Calculations on rock-salt cesium chloride (under an applied pressure of 1 GPa) with PBE+D3(BJ) yield a cell volume per atom of 39.7 Å3/atom. Experimentally, CsCl (Fm-3m) at ambient pressure has a volume of 43.24 Å³/atom (diffraction). Calculations on AlLa2O6Sc (space group R-3) ((0001) biaxial strain, ε = -2%) with PET-OMat-S (machine-learned potential) yield a cell volume per atom of 12.0 Å3/atom. With r2SCAN, we obtain for Al2GaInO6 (space group R3) (R3 atomic arrangement with 62% mixed pairs) a cell volume per atom of 9.7 Å3/atom. Calculations on AsIn6P5 (space group Pm) with PET-OMAD-S (machine-learned potential) yield a cell volume per atom of 25.9 Å3/atom. Calculations on Hf3N8Si3 (space group P-6) with PBE (remark: doubtful) yield a cell volume per atom of 13.8 Å3/atom. With rigid-ion Morse (force field), we obtain for BaSrTi2O6 (BST50) (space group Imm2) (remark: doubtful) a cell volume per atom of 12.5 Å3/atom. With PET-MAD-S 1.6+D3(BJ) (machine-learned potential), we obtain for Ca3F8Mg (space group Cmmm) a cell volume per atom of 12.4 Å3/atom. Calculations on MnNbSi2 (space group P2_1) ([010] axis strained uniaxially by +0.8%) with PBEsol yield a cell volume per atom of 13.7 Å3/atom. Calculations on AlB3N4 (space group Imm2) with PBE+D3(BJ) yield a cell volume per atom of 10.3 Å3/atom. Calculations on Sc4CuAgAl2 (space group P4/mmm) with MACE-MPA-0 (machine-learned potential) yield a cell volume per atom of 19.4 Å3/atom. With PBEsol, we obtain for HfN6Nb2Ti3 (space group P3m1) (under an applied pressure of 4 GPa) a cell volume per atom of 9.9 Å3/atom. Calculations on O4SiSn (space group I4_1md) with r2SCAN yield a cell volume per atom of 10.0 Å3/atom. Calculations on YMo2Co10 (space group Immm) with PBE yield a cell volume per atom of 12.7 Å3/atom. With r2SCAN, we obtain for rock-salt aluminum arsenide (space group Fm-3m) a cell volume per atom of 18.3 Å3/atom. As measured, AlAs (F-43m) has a volume of 22.67 Å³/atom (diffraction). With LDA, we obtain for AgCs2F6Y (space group Fm-3m) a cell volume per atom of 18.1 Å3/atom. With PW91, we obtain for B1 indium nitride a cell volume per atom of 13.1 Å3/atom. As measured, InN (P63mc) has a volume of 15.39 Å³/atom (diffraction).